Simulation summary

Q: What does r2SCAN+D3(BJ) give for hexagonal GaBNAs (P-6m2) (-0.5% biaxial strain in the (0001) plane)?
A: The computed smallest direct gap is 0.487 eV.

Q: What does DFT (LDA) give for tetragonal Sr2Se3 (I41md) (remark: doubtful: the gap is so narrow that the bands may be crossed or inverted)?
A: The computed smallest direct gap is 0.124 eV.

Task: estimate the DFT-HSE06 result for tetragonal yttrium oxytelluride (I4/mmm) (-1.6% biaxial strain in the (110) plane).
Answer: computed smallest direct gap 3.066 eV

Q: What does B3LYP+SOC give for cubic calcium pyrotantalate (Fd-3m)?
A: The computed smallest direct gap is 4.002 eV.

Task: estimate the DFT-PBEsol result for Cd2Mg2SSe3 (P3m1).
Answer: computed smallest direct gap 1.226 eV

Task: estimate the DFT-HSE06 result for orthorhombic scandium orthoaluminate (Pmc21).
Answer: computed smallest direct gap 5.505 eV

Q: What does GW (G0W0@r2SCAN) give for cubic barium silicide (P4332) (remark: doubtful)?
A: The computed smallest direct gap is 0.336 eV.
As measured, BaSi2 (Pnma) has a smallest direct gap of 1.39 eV (film, 500 nm, 295 K, direct absorption edge from photocurrent spectrum).

Q: What does DFT-HSE06 give for orthorhombic ordered Hg0.75Zn0.25Se0.25Te0.75 (Pmm2)?
A: The computed smallest direct gap is 0.312 eV.

Q: What does DFT-HSE06 give for tetragonal ordered Cd0.5Zn0.5O (I-42d)?
A: The computed smallest direct gap is 1.454 eV.

Task: estimate the DD-r2SCANH result for Tl3H2F (I4/mmm).
Answer: computed smallest direct gap 1.687 eV

Task: estimate the DFT-HSE06 result for trigonal ordered MgPbS0.5Se1.5 (P3m1).
Answer: computed smallest direct gap 2.277 eV

Q: What does DFT-HSE06 give for orthorhombic ordered Al1.5Ga0.5SbBi (Fmm2) (-1% uniaxial strain along [010])?
A: The computed smallest direct gap is 0.747 eV, the energy relative to the unstrained cell is 0.764 meV/atom and the uniaxial stress, positive in tension is -0.804 GPa.

Q: What does DD-RSH-CAM give for trigonal Ga5InAs6 (P31m) (+3% uniaxial strain along [11-20])?
A: The computed smallest direct gap is 0.805 eV.

Q: What does MS-B86bl give for tetragonal ordered AlP0.8As0.2 (I-4m2) (-2.4% uniaxial strain along [100])?
A: The computed smallest direct gap is 1.809 eV.

Task: estimate the DFT-PBEsol result for Sc2SSe2 (Immm) (at 1 GPa) (remark: doubtful: the gap is so narrow that the bands may be crossed or inverted).
Answer: computed smallest direct gap 0.829 eV

Q: What does DFT-HSE06 give for AlBPSb (P3m1) (-1% biaxial strain in the (0001) plane)?
A: The computed smallest direct gap is 1.996 eV.